| crystal | symmetry | case | functional | remark | volume [Å³ per atom] | observed |
|---|---|---|---|---|---|---|
| Cu₂Co₂PtNi | P4/mmm, no. 123 | - | DFT-PBEsol | - | 11.6 | - |
| Cs2NaCdF6 | Fm-3m | at 4 GPa | DFT-r2SCAN | - | 16.4 | - |
| NbIr₂Ga | I4/mmm, no. 139 | - | MACE-MPA-0 (machine-learned potential) | - | 15.2 | - |
| 2-MnP₄ | - | +2% (010) biaxial strain | DFT-HSE06 | - | 14.8 | unstrained MnP4 (P-1): volume 14.61 Å³/atom (diffraction) |
| YMgB₄ | P6/mmm, no. 191 | SL with (m, n) = (1, 1) | DFT-r2SCAN | - | 10.9 | - |
| ordered BaTe₀.₇₅S₀.₂₅ | Pm-3m, no. 221 | - | DFT-r2SCAN | - | 41.6 | - |
| ordered Sr₀.₇₅Ca₀.₂₅Br₂ | I4/mmm, no. 139 | uniaxially strained by +3% along [001] | WC | - | 31.8 | - |
| BeHgGeS₄ | I-4, no. 82 | - | DFT-PBEsol | - | 20.4 | - |
| Ti₅Cu | Cmmm, no. 65 | - | HISS | - | 16.2 | - |
| WC-type ZrTe | - | - | r2SCAN+SOC | - | 24.3 | volume 23.63 Å³/atom (diffraction) |
| BaPtP | P-6m2, no. 187 | - | r2SCAN+SOC | - | 24.2 | - |
| In₂AlAs₂Bi | Imm2, no. 44 | - | rVV10 | - | 31.3 | - |
| Pt₂Ge₃SeTe₄ | Imm2, no. 44 | - | PET-OMat-S (machine-learned potential) | - | 23.6 | - |
| CaMgLa₂ | Fm-3m, no. 225 | - | MACE-MPA-0 (machine-learned potential) | - | 34.2 | - |
| VAu₃Cu₂ | P4/mmm, no. 123 | - | PET-MAD-S 1.6 (machine-learned potential) | not the ground state | 14.8 | - |
| SnZnSe₂ | R3m, no. 160 | at a pressure of 2 GPa | HSE06+D3(BJ) | - | 24.6 | - |